DFT results

1. BaNi2P2O8 in R-3: TPSS magnetic moment per atom 0.00 μB per atom
2. cubic ZrCoF6: r²SCAN magnetic moment per atom 0.38 μB per atom
3. trigonal HgCu2SiO4 in P-3m1: rVV10 magnetic moment per atom 0.05 μB per atom
4. tetragonal perovskite RuSrO3 in I4/mcm, +1% biaxial strain in the (001) plane, other dimensions held: GGA-PBEsol magnetic moment per atom 0.33 μB per atom [lab value: unstrained RuSrO3 (Pnma): saturation moment per atom = 0.32 μB]
5. Sr2RuSnO6 in I4/m: GGA-PBEsol magnetic moment per atom 0.20 μB per atom
6. Re2CoGa in Fm-3m: r²SCAN magnetic moment per atom 0.39 μB per atom
7. cubic RuCo2Si in Fm-3m: GGA-PBEsol magnetic moment per atom 0.97 μB per atom
8. trigonal MoVS3Se in P3m1, on the lattice of TaMoS3Se: PBE+D3(BJ) magnetic moment per atom 0.14 μB per atom
9. cubic Co in Fm-3m: WC+SOC magnetic moment per atom 1.60 μB per atom [lab value: saturation moment per atom = 1.7 μB (fcc, bulk phase value)]
10. hexagonal Ni5Lu in P6/mmm, +2.4% biaxial strain in the (11-20) plane: r²SCAN magnetic moment per atom 0.30 μB per atom
11. cubic TaPb2RuO6 in Fm-3m, -3% biaxial strain in the (111) plane: GGA-PBEsol magnetic moment per atom 0.10 μB per atom
12. rhombohedral SnMnSe3 in R3, spins ferromagnetic: r²SCAN magnetic moment per atom 0.77 μB per atom
13. NiCuB in Fdd2: GGA-PBE magnetic moment per atom 0.00 μB per atom
14. A-site-ordered perovskite Ti4Cu3CaO12, +1.5% biaxial strain in the (001) plane, other dimensions held: GGA-PBE magnetic moment per atom 0.15 μB per atom
15. tetragonal NiFe2Ru in P4/mmm, on the lattice of RuFe2Pt: GGA-PBEsol magnetic moment per atom 1.71 μB per atom
16. TiCo in Pm-3m: GGA-PBE magnetic moment per atom 0.40 μB per atom
17. trigonal MnCrPGe in P3m1: GGA-PBEsol (remark: not the ground state) magnetic moment per atom 0.36 μB per atom
18. monoclinic NiPt2RuSi4 in Pm: GGA-PBE magnetic moment per atom 0.00 μB per atom
19. cubic Cd2RhMn in Fm-3m: r²SCAN magnetic moment per atom 1.03 μB per atom
20. CoCu in P-6m2, +1.6% biaxial strain in the (10-10) plane: vdW-DF magnetic moment per atom 0.79 μB per atom
21. tetragonal Mn4Li4PAs3 in P4mm: GGA-PBEsol magnetic moment per atom 0.00 μB per atom
22. Ti10V3Ge in P63/mmc: GGA-PBE magnetic moment per atom 0.00 μB per atom
23. TiSiCSn in Pmm2: revPBE magnetic moment per atom 0.32 μB per atom
24. tetragonal AlFe2Mo in I4/mmm, +2.25% biaxial strain in the (001) plane: GGA-PBEsol magnetic moment per atom 0.00 μB per atom
25. LiFeAs in P4/nmm, +0.5% uniaxial strain along [001]: GGA-PBEsol magnetic moment per atom 0.10 μB per atom
26. rhombohedral Cu4Co3 in R-3m, +3% biaxial strain in the (0001) plane, other dimensions held: GGA-PBEsol magnetic moment per atom 0.68 μB per atom
27. CoBr2, 2D slab, +1.6% uniaxial strain along a shortest lattice vector: revPBE magnetic moment per atom 1.00 μB per atom
28. cubic FeO in Fm-3m, +1% biaxial strain in the (001) plane: PW91 magnetic moment per atom 2.00 μB per atom
29. cubic perovskite RuBaO3: AM05 magnetic moment per atom 0.22 μB per atom [lab value: saturation moment per atom = 0.16 μB (3C cubic perovskite)]
30. A15 GaV3, +5.4% shear strain between [001] and [110]: RPBE magnetic moment per atom 0.00 μB per atom
31. orthorhombic VRbCsF5 in Cmcm: PBE+U magnetic moment per atom 0.25 μB per atom
32. Heusler SnNi2Li, on the lattice of MnNi2Sn: TPSS magnetic moment per atom 0.00 μB per atom